Computed values

According to PBEsol, La3Co [Pnma] has a B$_{0}$ of 39 GPa. According to diffusion Monte Carlo on cohesion (with LDA's fixed nodes), anti-Ruddlesden-Popper Sr4P2O [I4/mmm] has an E$_{coh}$ (DMC) of 4.03 eV per atom. At the r2SCAN level, rhombohedral Y2Fe17 [R-3m] shows a crystallographic density D$_{x}$ of 7.16 g cm⁻³, a decomposition energy (negative if stable) of 12 meV per atom, an E$_{coh}$ of 4.61 eV per atom and a N(E$_{F}$) of 0.49 per eV per atom. When Y2Fe17 (Th2Ni17 type, P63/mmc) is measured, the density is 7.267 g/cm³ (X-ray density). At the r2SCAN level, La$_{2}$RhSi$_{3}$(20$\bar{2}$1) [P6/mmm, #191] shows a WF of 3.47 eV. According to r²SCAN+rVV10, HgIn$_{2}$Te [R$\bar{3}$m, #166] has an E$_{form}$ of -0.22 eV per atom. According to HSE06, CaZn$_{2}$N$_{2}$ [P$\bar{3}$m1, #164] has a calculated E$_{gap}$ of 1.95 eV. In the lab, it shows a band gap of 1.9 eV (crystalline CaZn2N2, powder, 300 K, optical absorption). At the r2SCAN level, the (105) surface of Ti2Cu3 [I4/mmm] shows a surface formation energy of 1.95 J/m². According to r²SCAN+rVV10, CsLu$_{2}$Cu$_{3}$Se$_{5}$ [Cmcm, #63] has a calculated E$_{gap}$ of 1.45 eV.